Calculated properties

Pt2GeSi (Pmc21), +1.6% uniaxial strain along [100]
functional: PBEsol
volume: 15.6 Å³ per atom

Ag6InSi (P4/mmm)
functional: PBE
volume: 18.2 Å³ per atom

CsCl-type AgLa (Pm-3m)
functional: rSCAN
volume: 27.8 Å³ per atom
experiment: volume = 26.58 Å³/atom (diffraction)

Zn3Sb2 (Pn-3m), P = 3 GPa
functional: SevenNet-0 (machine-learned potential)
volume: 24.5 Å³ per atom

Cr6Cu2CN (Fm-3m), +2.4% biaxial strain in the (111) plane
functional: PBEsol
volume: 10.8 Å³ per atom

hcp Ni (P63/mmc), +1.6% [1-100] uniaxial strain
functional: r2SCAN
volume: 10.6 Å³ per atom
experiment: unstrained Ni (Fm-3m): volume = 10.94 Å³/atom (293 K, diffraction)

W2SSe3 (P3m1), +1.5% uniaxial strain along [1-100]
functional: r²SCAN+D3(BJ)
volume: 20.0 Å³ per atom

LiCu (R-3m)
functional: PET-MAD-S 1.6 (machine-learned potential)
volume: 12.1 Å³ per atom